DFT results

As measured, unstrained YInO3 (P63cm) has a highest zone-centre phonon of 611 cm⁻¹ (powder, 295 K, Raman). Calculations on yttrium indium oxide (YInO3) (Pnma, #62) ([001]–[010] shear strain: +2.25%) with DFT-PBEsol (remark: without LO-TO splitting) yield a top zone-centre optical mode of 613 1/cm.
In experiments on unstrained SnO2 (rutile, P42/mnm), the highest zone-centre phonon is 782 cm⁻¹ (single crystal, B2g). With DFT (r2SCAN), we obtain for α-PbO2-type SnO2 (Pbcn) (+2.4% biaxial strain in the (001) plane) (remark: without LO-TO splitting) a top zone-centre optical mode of 709 1/cm.